| crystal | space group | experimental value | method | result |
|---|---|---|---|---|
| chalcopyrite CdSnP2 | I-42d | density = 4.85 g/cm³ (chalcopyrite, 298 K, X-ray), a = 5.9, c = 11.513 Å (X-ray diffraction) | r2SCAN | density ρ 4.769 g/cm³; mean distance to the closest neighbouring atom 2.536 angstrom; unit-cell parameter a 5.933 angstrom; c-axis length 11.60 angstrom; average distance from the Cd site to its 4 nearest neighbors 2.578 angstrom |
| tetragonal Ir4Nb | I4/m, #87 | - | r2SCAN | density ρ 19.32 g/cm³; mean distance to the closest neighbouring atom 2.711 angstrom; unit-cell parameter a 6.148 angstrom; c-axis length 3.919 angstrom; average distance from the Ir site to its 12 nearest neighbors 2.755 angstrom |
| tetragonal CuAg2Fe | P4/mmm, #123 | - | r2SCAN | density ρ 9.468 g/cm³; mean distance to the closest neighbouring atom 2.719 angstrom; unit-cell parameter a 2.742 angstrom; c-axis length 7.819 angstrom; average distance from the Ag site to its 12 nearest neighbors 2.750 angstrom |
| tetragonal Zn2IrAg | I-4m2, #119 | - | r2SCAN | density ρ 12.27 g/cm³; mean distance to the closest neighbouring atom 2.659 angstrom; unit-cell parameter a 3.760 angstrom; c-axis length 8.247 angstrom; average distance from the Ag site to its 12 nearest neighbors 2.746 angstrom |
| tetragonal TlAgCs2Cl4F2 | I4/mmm, #139 | - | r2SCAN | density ρ 4.771 g/cm³; mean distance to the closest neighbouring atom 2.663 angstrom; unit-cell parameter a 7.524 angstrom; c-axis length 9.320 angstrom; mean separation ⟨d⟩ between fluorine and its 2 closest neighbors 2.330 angstrom; mean separation ⟨d⟩ between chlorine and its 2 closest neighbors 2.660 angstrom |
| Hf2N2O | I4/mmm | - | r2SCAN | density ρ 7.767 g/cm³; mean distance to the closest neighbouring atom 2.016 angstrom; unit-cell parameter a 3.980 angstrom; average distance from the Hf site to its 5 nearest neighbors 2.094 angstrom |
| BeS | P42/mnm | BeS (ZnS type, F-43m): density = 2.36 g/cm³ | r2SCAN | density ρ 2.259 g/cm³; mean distance to the closest neighbouring atom 2.087 angstrom; unit-cell parameter a 5.907 angstrom; c-axis length 3.460 angstrom; average distance from the S site to its 4 nearest neighbors 2.110 angstrom |
| monoclinic In2Au2S3Se | C2, #5 | - | HSE06 | density ρ 6.320 g/cm³; mean distance to the closest neighbouring atom 2.396 angstrom; unit-cell parameter a 12.87 angstrom; unit-cell parameter b 5.974 angstrom; c-axis length 6.245 angstrom; conventional unit cell angle β 119.1 ° |
| tetragonal ZnAg2GeTe4 | I-4, #82 | - | r2SCAN | density ρ 5.874 g/cm³; mean distance to the closest neighbouring atom 2.667 angstrom; unit-cell parameter a 6.355 angstrom; c-axis length 12.10 angstrom; average distance from the Ag site to its 4 nearest neighbors 2.786 angstrom |
| hexagonal AuTi6As2 | P-62m, #189 | - | r2SCAN | density ρ 7.068 g/cm³; mean distance to the closest neighbouring atom 2.632 angstrom; unit-cell parameter a 7.027 angstrom; c-axis length 3.483 angstrom; average distance from the Au site to its 6 nearest neighbors 2.565 angstrom |
| orthorhombic ordered Ta1.5Nb2.5Au | Amm2, #38 | - | r2SCAN | density ρ 13.07 g/cm³; mean distance to the closest neighbouring atom 2.816 angstrom; unit-cell parameter a 3.473 angstrom; unit-cell parameter b 4.433 angstrom; c-axis length 23.13 angstrom; mean separation ⟨d⟩ between tantalum and its 14 closest neighbors 3.046 angstrom |
| BaSrAg2Sb2 | P-3m1 | - | r2SCAN | density ρ 6.279 g/cm³; mean distance to the closest neighbouring atom 3.040 angstrom; unit-cell parameter a 4.821 angstrom; c-axis length 8.990 angstrom; average distance from the Sb site to its 3 nearest neighbors 2.785 angstrom |
| cubic Al3Mg | Pm-3m, #221 | - | r2SCAN | density ρ 2.536 g/cm³; mean distance to the closest neighbouring atom 2.899 angstrom; unit-cell parameter a 4.100 angstrom; average distance from the Al site to its 12 nearest neighbors 2.899 angstrom |
| Co3AgC | Pm-3m | - | PBEsol | density ρ 9.265 g/cm³; mean distance to the closest neighbouring atom 2.036 angstrom; unit-cell parameter a 3.760 angstrom; average distance from the Ag site to its 12 nearest neighbors 2.659 angstrom |
| tetragonal VW3GeSi7 | P4mm, #99 | - | PBEsol | density ρ 9.035 g/cm³; mean distance to the closest neighbouring atom 2.581 angstrom; unit-cell parameter a 3.192 angstrom; c-axis length 15.72 angstrom; average distance from the V site to its 10 nearest neighbors 2.593 angstrom |
| monoclinic ZnAsP | Cm, #8 | - | PBEsol | density ρ 5.527 g/cm³; mean distance to the closest neighbouring atom 2.517 angstrom; unit-cell parameter a 5.983 angstrom; unit-cell parameter b 3.442 angstrom; c-axis length 5.364 angstrom; conventional unit cell angle β 111.3 ° |